DFT results

[BLYP] hexagonal Ba3MgSb2O9 [P6_3/mmc]: atomic volume = 15 A^3/atom [measured: volume = 14.21 Å³/atom (diffraction)]
[HSE06+D3] Heusler Fe2MnSi: lattice parameter a = 5.806 Å [measured: a = 5.664 Å (L2_1 full Heusler, 300 K, powder XRD)]
[r2SCAN] orthorhombic ferrous orthotitanate [Imma]: atomic volume = 11 A^3/atom [measured: Fe2TiO4 (Fd-3m): volume = 11.14 Å³/atom (diffraction)]
[revPBE] BaY2CuO5 [Pnma]: clamped-ion dielectric permittivity ε(∞) = 6.07
[r2SCAN] defect chalcopyrite HgIn2Te4: cohesive energy E_coh = 2.46 eV per atom
[RPBE] beta-pyrochlore CsOs2O6: atomic volume = 15 A^3/atom
[HSE06] Cs3Bi2I6Cl3 [P-3m1]: atomic volume = 44 A^3/atom
[r2SCAN+rVV10, harmonic] orthorhombic antimony selenide iodide [Pnma] (remark: without LO-TO splitting): highest optical phonon frequency at Γ = 218 cm-1 [measured: SbSeI (Pnma): highest zone-centre phonon = 206 cm⁻¹ (film, Raman scattering)]
[HSE06] zircon-type lutetium vanadate [I4_1/amd] (remark: without LO-TO splitting): highest optical phonon frequency at Γ = 945 cm-1 [measured: highest zone-centre phonon = 900 cm⁻¹ (single crystal, polarized micro-Raman spectroscopy)]
[r2SCAN] C15 ZrZn2 [Fd-3m]: net spin moment = 0.4 μB/atom [measured: saturation moment per atom = 0.0567 μB]
[r2SCAN] zincblende indium(III) antimonide: formation enthalpy = -0.2 eV per atom [measured: formation enthalpy = -30.5 kJ/mol (zincblende, 300 K)]
[revPBE+D3] orthorhombic lead hafnium oxide [Pbam]: atomic volume = 14 A^3/atom [measured: volume = 14.10 Å³/atom (100 K, diffraction)]
[revPBE] sulvanite copper niobium selenide [P-43m]: atomic volume = 24 A^3/atom
[PBE+D3] monoclinic Li2In2GeSe6 [Cc]: atomic volume = 25 A^3/atom [measured: volume = 25.68 Å³/atom (296 K, diffraction)]
[PBEsol] iron pyrite (FeS2): aggregate shear modulus = 153 GPa, E_iso = 360 GPa, Poisson coefficient ν in the isotropic approximation = 0.173, C11 = 458 GPa, C12 = 45.8 GPa, C13 = 45.8 GPa [measured: shear modulus = 125.7 GPa (pyrite, 298 K, isotropic average), Young's modulus = 286.8 GPa (pyrite, 298 K, average value), Poisson's ratio = 0.16 (pyrite), C11 = 362 GPa (pyrite, single crystal), C12 = 31 GPa (single crystal, 300 K)]
[HSE06+D3] monoclinic Ba3Sr2Ti5O15 [C2/m]: clamped-ion dielectric permittivity ε(∞) = 5.29
[mBJ] omeiite (OsAs2), at the r²SCAN equilibrium geometry: calculated band gap = 0.9 eV [measured: band gap = 0.9 eV (C18)]
[vdW-DF-cx] calcium metagermanate perovskite [Pnma]: formation enthalpy = -2.4 eV per atom [measured: CaGeO3 (triclinic, P-1): formation enthalpy = -2.6642 eV/atom (298 K)]
[PBE+U] Rb2AgVS4 [Fddd]: lattice parameter a = 5.862 Å, b = 13.736 Å, c-axis length = 23.739 Å [measured: a = 5.82, b = 13.359, c = 23.184 Å (diffraction, on the paper's own axes)]
[r2SCANh] rocksalt europium(II) selenide [Fm-3m]: calculated band gap = 0.3 eV [measured: optical gap = 1.8 eV (cubic, 4f-5d transition, optical spectroscopy)]
[LAK] caesium silver bismuth chloride double perovskite: formation enthalpy = -1.7 eV per atom
[PBE] tetragonal YAu2 [I4/mmm]: formation enthalpy = -0.9 eV per atom [measured: formation enthalpy = -253.8 kJ/mol, or -0.8768 eV/atom (high-temperature direct synthesis calorimetry)]
[HSE06] beta-caesium sulphate: lattice parameter a = 8.372 Å, b = 6.291 Å, c-axis length = 11.064 Å [measured: a = 6.26 Å (oP28, on the paper's own axes)]
[vdW-DF2] triclinic NaYbP2S6 [P-1]: lattice parameter a = 7.109 Å, b = 7.289 Å, c-axis length = 9.481 Å, α = 86.89 deg, β = 86.66 deg, unit cell angle ∠(a, b) = 88.01 deg
[r2SCANh] orthorhombic thallium tetrathiophosphate [Pnma]: lattice parameter a = 8.900 Å, b = 10.974 Å, c-axis length = 9.108 Å [measured: a = 8.733, b = 10.849, c = 8.959 Å (diffraction, on the paper's own axes)]
[HSEsol] cubic Li2Pt3B [P4_332]: lattice parameter a = 6.732 Å [measured: a = 6.755 Å (filled β-Mn type)]
[LAK] monazite cerium orthophosphate: net spin moment = 0.2 μB/atom
[PBE+D3] AlVTe2O8 [P21/c]: lattice parameter a = 7.919 Å, b = 4.837 Å, c-axis length = 17.635 Å, β = 113.16 deg [measured: a = 7.935 Å (298 K, X-ray diffraction, on the paper's own axes)]
[HSEsol] ordered chalcopyrite zinc tin diphosphide: calculated band gap = 1.7 eV [measured: band gap = 1.45 eV (chalcopyrite, 300 K, direct, undoped)]
[r2SCAN] Heusler Ni2NbSn: compressional wave velocity v_p = 5.17 km s⁻¹, S-wave velocity V_S = 2.23 km s⁻¹, Debye temperature (Θ_D) = 298 K [measured: Debye temperature = 206 K (Heusler)]
[BLYP] zincblende gallium(III) phosphide: clamped-ion dielectric permittivity ε(∞) = 11.3 [measured: electronic permittivity = 9.1 (optical dielectric constant)]
[optB88-vdW] hexagonal cadmium(II) selenide: lattice parameter a = 4.363 Å, c-axis length = 7.136 Å [measured: a = 6.05 Å]